When TmVO4 [I41/a] is calculated with HSE (remark: 4f levels left out), the computed smallest direct gap is 4.22 eV. Experimentally, TmVO4 (I41/amd) has a band gap of 3.7 eV (optical measurement).
We ran HSEsol on chalcopyrite copper gallium telluride and found that its computed smallest direct gap is 1.40 eV, its ρ is 6.05 g cm⁻³ and its energy relative to competing phases is -71 meV/atom. Measurements on CuGaTe2 (I-42d) find a band gap of 1.23 eV (chalcopyrite) and a density of 5.99 g/cm³ (chalcopyrite).
We ran r²SCAN on OsC3O3F2 [P31] and found that its computed smallest direct gap is 4.10 eV.
We ran HSE on CsN4RbTaV [I-4] and found that its computed smallest direct gap is 2.24 eV and its computed SOC-corrected band gap is 2.14 eV.
When Ca2Mg2O9Ta2 [P-3c1] is calculated with HSE, the computed smallest direct gap is 6.12 eV, the ρ is 5.82 g cm⁻³ and the energy relative to competing phases is 95 meV/atom.
When SrSiO3 [C2/c] is calculated with HSE, the computed smallest direct gap is 6.47 eV.
We ran HSE on Cr2O8RbSc [Pnma] and found that its computed smallest direct gap is 4.06 eV.
When YCuMg3S5 [C2/m] is calculated with HSE, the computed smallest direct gap is 2.74 eV.
We ran HSE on Al7Mg4Na15O30Sn4 [C2] and found that its computed smallest direct gap is 5.59 eV and its computed SOC-corrected band gap is 5.45 eV.
We ran HSE on LiS3SbSr4 [P63/mmc] and found that its computed smallest direct gap is 2.05 eV and its computed SOC-corrected band gap is 1.11 eV.
We ran HSEsol on CsKLi4SSe2 [P4/nmm] and found that its computed smallest direct gap is 3.24 eV, its computed SOC-corrected band gap is 3.13 eV, its ρ is 3.26 g cm⁻³ and its energy relative to competing phases is 33 meV/atom.
When germanium arsenide [C2/c] is calculated with HSE, the computed smallest direct gap is 1.85 eV and the computed SOC-corrected band gap is 1.80 eV. In the lab, GeAs (monoclinic layered, C2/m) shows a band gap of 0.8 eV (single crystal, 77 K, scanning tunnelling spectroscopy).
We ran HSE on Sr2GaSbO6 [I4/m] and found that its computed smallest direct gap is 3.24 eV and its computed SOC-corrected band gap is 3.23 eV. Experimentally, it has a band gap of 3.52 eV (powder, 295 K, diffuse reflectance).
We ran HSE on B3LuO9Sr3 [Cmc21] and found that its computed smallest direct gap is 5.44 eV, its ρ is 5.01 g cm⁻³ and its energy relative to competing phases is 26 meV/atom.
When HgIn2SnSe2S4 [I41/amd] is calculated with HSE, the computed smallest direct gap is 1.37 eV.
We ran HSE on Ca10(AsO4)6(O2) [P1] and found that its computed smallest direct gap is 4.28 eV and its computed SOC-corrected band gap is 4.26 eV.
We ran HSE on tetragonal hafnium oxide and found that its computed smallest direct gap is 6.45 eV and its computed SOC-corrected band gap is 6.37 eV. Experimentally, HfO2 (monoclinic, P21/c) has a smallest direct gap of 5.61 eV (powder, 300 K, diffuse reflectance). Experimentally, HfO2 (phase not stated) has a band gap of 5.8 eV (approximate value).
We ran HSE on CsS8Tb5 [C2/m] (remark: 4f levels left out) and found that its computed smallest direct gap is 3.10 eV and its computed SOC-corrected band gap is 2.94 eV.
We ran HSE on CaO2Tl2 [R-3m] and found that its computed smallest direct gap is 2.33 eV and its computed SOC-corrected band gap is 2.28 eV.
We ran HSE on Bi2SSe2 [Pnma] and found that its computed smallest direct gap is 1.68 eV.
When Ca5O15Ta4 [P321] is calculated with HSE, the computed smallest direct gap is 5.28 eV.
When Ge4Te3Se4 [P-1] is calculated with HSE, the computed smallest direct gap is 0.66 eV and the computed SOC-corrected band gap is 0.59 eV.
We ran HSE on K3NaO6Sn2 [C2/m] and found that its computed smallest direct gap is 4.50 eV, its computed SOC-corrected band gap is 4.34 eV, its ρ is 4.62 g cm⁻³ and its energy relative to competing phases is -7 meV/atom.
When strontium sulfate [P212121] is calculated with HSE, the computed smallest direct gap is 7.44 eV and the ρ is 3.53 g cm⁻³. In experiments on SrSO4 (Pnma), the density is 3.96 g/cm³ (288 to 298 K).